Q: What does r2SCAN, from the optical spectrum give for cubic Sc4Ru7Ge6 (space group #229)?
A: The Drude plasma energy ħω_p is 2.26 eV.

Task: estimate the r2SCAN, from the optical spectrum result for V10Ge3Si3 (space group Fmm2) (wavelength: 800, thickness: 10).
Answer: Drude plasma energy ħω_p 1.57 eV

Q: What does r2SCAN+rVV10, from the optical spectrum give for orthorhombic Ag2Te3 (space group #43)?
A: The Drude plasma energy ħω_p is 2.87 eV.

Task: estimate the PBEsol, from the optical spectrum result for Zr3O (space group R-3c) (wavelength: 555, thickness: 200).
Answer: Drude plasma energy ħω_p 2.12 eV

Q: What does r2SCAN, from the optical spectrum give for orthorhombic ScNiGe (space group #62)?
A: The Drude plasma energy ħω_p is 3.56 eV.

Task: estimate the r2SCAN, from the optical spectrum result for tetragonal Ba2Nb5O9 (space group #123).
Answer: Drude plasma energy ħω_p 3.08 eV

Task: estimate the r2SCAN, from the optical spectrum result for orthorhombic Y3GaO (space group #62) (wavelength: 555, thickness: 200).
Answer: Drude plasma energy ħω_p 1.35 eV

Task: estimate the r2SCAN, from the optical spectrum result for La3SnN (space group Pm-3m).
Answer: Drude plasma energy ħω_p 4.13 eV

Task: estimate the r2SCAN, from the optical spectrum result for rhombohedral Mg2CoZn3 (space group #166).
Answer: Drude plasma energy ħω_p 3.70 eV

Task: estimate the r2SCAN, from the optical spectrum result for orthorhombic Ca3Pd4Ge4 (space group #71).
Answer: Drude plasma energy ħω_p 4.29 eV

Q: What does r2SCAN, from the optical spectrum give for trigonal Ga2Sb2Te5 (space group #164)?
A: The Drude plasma energy ħω_p is 3.19 eV.

Task: estimate the r2SCAN, from the optical spectrum result for orthorhombic rhodium silicide (space group #62).
Answer: Drude plasma energy ħω_p 2.52 eV
As measured, RhSi (phase not stated) has a plasma energy of 1.39 eV (unscreened, free-carrier (Drude) response, optical conductivity).

Q: What does PBEsol, from the optical spectrum give for orthorhombic Sc3Co2Ge3 (space group #63) (wavelength: 633, thickness: 10)?
A: The Drude plasma energy ħω_p is 2.61 eV.

Q: What does r2SCAN, from the optical spectrum give for orthorhombic Ca2Pd2Bi (space group #43)?
A: The Drude plasma energy ħω_p is 2.59 eV.

Task: estimate the r2SCAN, from the optical spectrum result for cubic ZrMo3N4 (space group #221).
Answer: Drude plasma energy ħω_p 5.75 eV

Q: What does r2SCAN, from the optical spectrum give for rhombohedral TaNbC2 (space group #166)?
A: The Drude plasma energy ħω_p is 7.29 eV.

Task: estimate the r2SCAN, from the optical spectrum result for tetragonal Mn2AgZn9 (space group #123).
Answer: Drude plasma energy ħω_p 3.88 eV

Task: estimate the r2SCAN+rVV10, from the optical spectrum result for tetragonal LaRu2Ge2 (space group #139) (wavelength: 633, thickness: 10).
Answer: Drude plasma energy ħω_p 4.06 eV

Q: What does r2SCAN, from the optical spectrum give for orthorhombic HoNiC2 (space group #38)?
A: The Drude plasma energy ħω_p is 3.27 eV.

Q: What does r2SCAN+rVV10, from the optical spectrum give for hexagonal Sc4AsTe3 (space group #194)?
A: The Drude plasma energy ħω_p is 2.88 eV.

Task: estimate the r2SCAN, from the optical spectrum result for cubic Cu7Al (space group #225).
Answer: Drude plasma energy ħω_p 7.91 eV

Q: What does r2SCAN, from the optical spectrum give for tetragonal RhCu2Ga7 (space group #128)?
A: The Drude plasma energy ħω_p is 3.73 eV.

Task: estimate the r2SCAN, from the optical spectrum result for cubic niobium mononitride (space group #225).
Answer: Drude plasma energy ħω_p 10.01 eV
Experimentally, NbN (Fm-3m) has a plasma energy of 8.89 eV (film, Drude-Lorentz fit to a published dielectric function).

Task: estimate the r2SCAN, from the optical spectrum result for orthorhombic Fe2CoSn3 (space group #65).
Answer: Drude plasma energy ħω_p 5.21 eV

Q: What does r2SCAN, from the optical spectrum give for orthorhombic Ta4NbB6 (space group #65)?
A: The Drude plasma energy ħω_p is 5.19 eV.

Task: estimate the r2SCAN, from the optical spectrum result for tetragonal Zr5BN4 (space group #87).
Answer: Drude plasma energy ħω_p 5.72 eV

Task: estimate the r2SCAN, from the optical spectrum result for orthorhombic VFeAs2 (space group #26).
Answer: Drude plasma energy ħω_p 1.07 eV

Q: What does PBEsol, from the optical spectrum give for hexagonal NbVInC (space group #186) (wavelength: 633, thickness: 10)?
A: The Drude plasma energy ħω_p is 3.75 eV.

Task: estimate the r2SCAN, from the optical spectrum result for tetragonal Fe5Ir4 (space group #139).
Answer: Drude plasma energy ħω_p 2.51 eV

Task: estimate the r2SCAN+rVV10, from the optical spectrum result for K2Sb3Te6 (space group C2/m) (wavelength: 633, thickness: 10).
Answer: Drude plasma energy ħω_p 1.99 eV

Q: What does r2SCAN, from the optical spectrum give for orthorhombic V2Mn3Al (space group #65)?
A: The Drude plasma energy ħω_p is 3.84 eV.

Task: estimate the r2SCAN, from the optical spectrum result for hexagonal CaZn2 (space group #194).
Answer: Drude plasma energy ħω_p 4.66 eV